We ran HISS on the (100) tetragonal CoPt2 surface (I4/mmm, tetragonal) (film thickness 5.4 Å) and found that its calculated E_gap is 0.0 eV.
We ran HISS on the (100) monoclinic SrCuNiF6 surface (C2, monoclinic) (film thickness 5.4 Å) and found that its calculated E_gap is 6.0 eV.
Experimentally, Bi2Te3 (R-3m) has a band gap of 0.1 eV (film, 2 layers, Scanning tunnelling spectroscopy). When a 2D sheet of tellurobismuthite (Bi2Te3) (number of layers: 1) is calculated with rev-vdW-DF2, the calculated E_gap is 1.0 eV.
We ran HSE12 on hexagonal Sr6ZnBi2 (P-62m, hexagonal) and found that its calculated E_gap is 0.0 eV.